crystal & symmetry & case & theory & remark & result & experimental value \\
\hline
lead zinc tungstate & No. 225 & - & HSE & - & calculated bandgap energy 3.74 eV & - \\
CuV2S4 & I41/amd & - & r²SCAN & - & E$_{form}$ -1.00 eV/atom & - \\
Be$_{3}$Fe & No. 139 & - & r²SCAN & - & highest magnetic moment on any atom 0.63 μ_B; μ_0M_s 0.00 T; energetic preference for ferromagnetism over the lowest-lying alternative ordering -4 meV per magnetic atom & - \\
Zn3Al2Te6 & Pmm2 & - & HSEsol & - & calculated minimum direct band gap 1.52 eV; crystal density 5.19 g/cm^3; decomposition energy (negative if stable) 28 meV/atom & - \\
ReMnPb$_{2}$O$_{6}$ & No. 160 & - & r2SCAN+rVV10 & - & mean atomic volume 13.0 Å^3/atom & - \\
Pt$_{3}$La & No. 194 & - & r²SCAN & - & crystal density 15.73 g/cm^3; decomposition energy (negative if stable) 187 meV/atom; crystal binding energy relative to isolated atoms 6.08 eV/atom; N(E$_{F}$) 0.84 per eV per atom & - \\
AlKS$_{2}$ & No. 15 & - & GGA-PBE & - & total magnetic moment per atom 0.00 μ_B/atom & - \\
Mo$_{2}$FeCsO$_{8}$ & No. 164 & - & r2SCAN+U & - & crystal density 3.71 g/cm^3; decomposition energy (negative if stable) -13 meV/atom & - \\
rhombohedral bismuth triiodide & - & - & r2SCAN+D4 & - & mean atomic volume 44.2 Å^3/atom & volume 42.23 Å³/atom (diffraction) \\
KZnP & R-3m & - & r2SCAN+rVV10 & - & mean atomic volume 25.2 Å^3/atom & KZnP (P63/mmc): volume 24.48 Å³/atom (diffraction) \\
Be$_{2}$CaAsP & No. 156 & - & the RPA on formation and cohesion (on PBEsol's orbitals) & from grey As & formation energy from exact exchange plus RPA correlation (EXX+RPA) -0.78 eV/atom & - \\
FeAg$_{2}$O$_{3}$ & No. 12 & - & r2SCAN+U & - & calculated minimum direct band gap 0.38 eV & - \\
Ca2BC2 & I4/mmm & - & r²SCAN & - & total magnetic moment per atom 0.04 μ_B/atom & - \\
SrNiCo2O6 & P-1 & - & r2SCAN+U & - & mean atomic volume 11.8 Å^3/atom & - \\
Cr$_{3}$P & No. 82 & spin-unpolarized & GGA-PBE & - & shear modulus 111 GPa; modulus of elasticity 288 GPa & - \\
MoBaO$_{3}$ & No. 123 & - & r2SCAN+U & - & highest magnetic moment on any atom 1.05 μ_B; μ_0M_s 0.00 T; absolute value of the spin polarization at E$_{F}$ 0.0 %; energetic preference for ferromagnetism over the lowest-lying alternative ordering -113 meV per magnetic atom & - \\
AlYSi & No. 63 & - & r²SCAN & - & crystal density 4.07 g/cm^3; decomposition energy (negative if stable) -10 meV/atom; crystal binding energy relative to isolated atoms 4.79 eV/atom; N(E$_{F}$) 0.28 per eV per atom & - \\
ReFeRbO$_{5}$ & No. 12 & - & r2SCAN+U & - & mean atomic volume 14.1 Å^3/atom & - \\
OsY$_{2}$C$_{2}$ & No. 62 & - & r²SCAN & - & contribution of carbon p states to the DOS at the Fermi energy 0.086 per eV per atom of any kind & - \\
LaNiI & P-3m1 & - & r2SCAN+rVV10 & - & total magnetic moment per atom 0.00 μ_B/atom & - \\
VAg$_{2}$RbS$_{4}$ & No. 40 & - & r2SCAN+rVV10 & - & minimum of the donor d character at the valence band edge and the acceptor d character at the conduction band edge 24 % & - \\
Be$_{6}$Li$_{2}$K$_{3}$F$_{17}$ & No. 146 & - & r2SCAN+rVV10 & - & mean atomic volume 11.8 Å^3/atom & - \\
γ2-Mn5Al8 & R3m & - & r²SCAN & - & E$_{form}$ -0.24 eV/atom & formation enthalpy -0.136 eV/atom (298 K) \\
Cd$_{3}$K$_{2}$RbSb$_{3}$ & No. 155 & - & HSEsol & - & calculated minimum direct band gap 0.75 eV; crystal density 4.53 g/cm^3; decomposition energy (negative if stable) 41 meV/atom & - \\